First-principles data

SrAuAs in P-6m2, hexagonal, (0001) biaxial strain, ε = -2.4%
functional: DFT-PBEsol
cell volume per atom: 23.6 Å^3/atom

wakefieldite (yttrium orthovanadate), (100) biaxial strain, ε = -2%
functional: DFT-r2SCAN
cell volume per atom: 13.0 Å^3/atom
observed: unstrained YVO4 (I41/amd): volume = 13.28 Å³/atom (diffraction)

Zr2InN in P6_3/mmc, hexagonal
functional: rVV10
DOS within ~0.2 eV of E_F: 0.430 states/eV per atom

Ca2Au4Zn3Ga in P-4m2, tetragonal
functional: DFT-r2SCAN
calculated E_g: 0.00 eV

Sc3ZrAu2 in P4/mmm, tetragonal
functional: SOGGA11
cell volume per atom: 21.4 Å^3/atom

AmOBr, sheet
functional: DFT-r2SCAN
remark: doubtful
DOS within ~0.2 eV of E_F: 0.495 states/eV per atom
spin polarization ratio near the Fermi energy: 100 %

Hf2PtS4Te2 in P3m1, trigonal, same cell size and shape as Hf2ZrS4Te2
functional: DFT-r2SCAN
DOS within ~0.2 eV of E_F: 0.138 states/eV per atom

Sb2S2Te in I4/mmm
functional: r²SCAN+D4
R at 589 nm: 59.64 %
n at 589 nm: 5.233
absorption index k at 589 nm: 3.607
n at 193 nm: 1.158
absorption index k at 193 nm: 1.829